DFT results

At the VASP (PBEsol) level, ZnTe (dopant: Li, doping density: 10^16.9/cm³, growth: 520 °C at anion share 1) (remark: in holes, at the solubility limit) shows a log10 of the doping limit in cm⁻³ of 19.89. According to r2SCAN, Cu1 Ra1 Si1 [No. 198] has a calculated bandgap energy of 0.00 eV. At the r2SCAN+U level, Ba2CoWO6 [Fm-3m] shows a total magnetic moment per atom of 0.00 μB per atom. Experiment gives Ba2CoWO6 (Fm-3m) a saturation moment per atom of 0.21 μB (in a saturating field, 1.6 K, pulsed-field magnetization). According to our DFT code (PBEsol), SiC: 4H-SiC with 1 O added, and 2 C and 1 Si removed, in charge state +2, structure 47796c has an energy relative to the starting structure of -2.82 eV. At the r2SCAN level, SmRh6ZnAs3 [P-6m2] shows a heat of formation of -0.69 eV atom⁻¹. According to r2SCAN, Gd1 Na1 S2 [No. 12] has a crystallographic density D_x of 4.43 g/cc, a decomposition energy ΔE_d (compound minus competing phases) of 12 meV atom⁻¹ and a cohesive energy per atom of 4.84 eV atom⁻¹. At the PBE level, MgPdAuIn [P4/nmm] shows a heat of formation of -0.54 eV atom⁻¹. At the r2SCAN level, the (100) surface plane of Au3 K1 Sn3 [No. 59] shows a work function of 3.88 eV. At the r2SCAN+rVV10 level, Au1 Sn1 Y1 [No. 186] shows a heat of formation of -0.93 eV atom⁻¹. According to PBE, the (001) surface plane of ThCr2Si2-type BaRh2As2 [No. 139] has a work function of 1.48 eV. At the PBE activation and segregation energies in a Korhonen-type stress, solute and void model level, Cu with 0.15% Zr, 200 nm grains and Σ5(310) boundaries shows a base-10 logarithm of the lifetime in hours of 6.40. According to PBE, O3-NaTiO2 has a largest atom-resolved magnetic moment of 0.17 Bohr magnetons, a magnetization of 0.00 T, a magnitude of the spin polarization at the Fermi level of 0.0 % and a FM stabilisation energy against the most favourable competing order of -1 meV per magnetic atom. According to r2SCAN, Cu1 Se4 Tl1 Y2 [No. 160] has a cell volume per atom of 26.1 Å³/atom. According to r2SCAN, Rb2Al2As2O7 [R-3m] has a cell volume per atom of 17.6 Å³/atom. At the HSE (33% exact exchange) defect energies in mass-action equations level, GeO2 doped to 10^15.1 cm⁻³ with aluminum, grown at 1000 °C in 10^0 bar of hydrogen with the anion chemical potential a fraction 1 of the way from the anion-poor to the anion-rich limit, and subsequently annealed at 1000 °C (remark: hydrogen from H2 or its compound with the anion, whichever gives it the lower chemical potential) shows a Fermi energy ε_F at a temperature of 300 K of 0.513 eV and a chemical potential excess over saturation of -1.67 eV. At the VASP (PBE) with the Peierls-Nabarro model level, strained Mo–50W (glide component −0.5%, normal component +1%) shows a G of 142 GPa, a (C_11 − C_12)/2 of 158 GPa and a Peierls stress of 4.43 GPa.